DFT results

With DFT (PBEsol), we obtain for ordered Cs$_{0.5}$Rb$_{0.5}$CdAs in P$\bar{3}$m1, #164 a calculated VBM–CBM gap of 0.00 eV.

Calculations on In2AlP3 in P-3m1 (-1% biaxial strain in the (0001) plane) with WC yield a calculated VBM–CBM gap of 0.00 eV.

Calculations on TiHfCN in Pmn2$_1$, #31 with HSE06 hybrid DFT yield a calculated VBM–CBM gap of 0.00 eV.

Calculations on delafossite CoPdO$_2$ in R$\bar{3}$m, #166 (uniaxially strained by +1% along [0001]) with LDA (VWN) yield a calculated VBM–CBM gap of 0.00 eV. Measurements on unstrained CoPdO2 (R-3m) find a band gap of 0 eV (a metal, no gap).

With HSE06 hybrid DFT, we obtain for CaHfN2 in I41/amd a calculated VBM–CBM gap of 1.08 eV.

Calculations on ordered GeS$_{0.5}$Te$_{0.5}$ in Cm, #8 (biaxial ε$_∥$ = -0.5%, (001) plane) with r2SCAN0 yield a calculated VBM–CBM gap of 1.40 eV.

Calculations on Cd$_2$Cu$_2$Ba$_2$S$_5$ in C2/m, #12 with HISS yield a calculated VBM–CBM gap of 2.70 eV. Measurements on it find a band gap of 2.21 eV (UV-vis diffuse reflectance).

With LDA (VWN), we obtain for Au3Zn2 in Immm (on the lattice of Au3Cu2) a calculated VBM–CBM gap of 0.00 eV.